DFT results

Nb2AlC MAX phase in P63/mmc | DFT (r2SCAN) | average interband ε2 from 800 to 2500 nm 19.9 | average 700–1350 nm optical absorption per particle volume for a small spherical nanoparticle in water 5.8 μm² per μm³ | average 400–700 nm optical absorption per particle volume for a small spherical nanoparticle in water 11.1 μm² per μm³
orthorhombic SiOS in Cmc21 | r²SCAN+rVV10 | cell volume per atom 18 A^3/atom
tetragonal SrSnS2 in P4/mmm | DFT (r2SCAN) | cell volume per atom 26 A^3/atom
trigonal CaZn2N2 in P-3m1 | hybrid DFT (HSE06) | computed band gap 1.9 eV; vs experiment: band gap = 1.92 eV (trigonal, isostructural to CaMg2N2, ceramic, 300 K, photoluminescence)
KFeSe2 in C2/c | r²SCAN+rVV10 | largest principal effective mass of holes 5.05 m_0 | separation ΔE between the top valence band and the next lower band at the hole band edge 0.48 eV | minimum energy separation to the next conduction band for states near the CBM 0.02 eV | smallest energy separation to the next band among states near the valence band maximum 0.29 eV
tetragonal BaPt2Cd4 in P42/mnm | PBEsol, at 300 K with vibrations | atomic volume at 300 K with phonon contributions (PBEsol) 22.25 A^3/atom; vs experiment: volume = 22.34 Å³/atom (293 K, diffraction)
SrInAl in Pnma, wavelength: 300, thickness: 10 | PBE, from the optical spectrum | ωp,intra 2.86 eV
orthorhombic CdI2 in Pnma | r²SCAN+rVV10 | enthalpy of formation -0.7 eV atom⁻¹; vs experiment: CdI2 (hexagonal): formation enthalpy = -203.3 kJ/mol, or -0.7024 eV/atom (298 K)
tetragonal RbSrSb in P4/nmm | r²SCAN+rVV10 | computed band gap 1.7 eV
YBiNb2O8 in C2 | r²SCAN+rVV10 | enthalpy of formation -2.9 eV atom⁻¹
CeThO4 in P4/mmm | DFT (r2SCAN) | pressure coefficient dν/dP of the highest optical mode at Γ 3.44 cm⁻¹ per GPa | mode Grüneisen parameter of the highest-frequency zone-center phonon 1.14 | dω/dP of the highest Raman-active mode 3.44 cm⁻¹ per GPa | minimum Grüneisen parameter of zone-center modes above 50 cm⁻¹ 1.14 | bulk modulus from hydrostatic compression 194 GPa | maximum phonon frequency ω_max at the Gamma point (no NAC) 587 cm^-1
La4Ac in Cmcm | r²SCAN+rVV10 | enthalpy of formation 0.0 eV atom⁻¹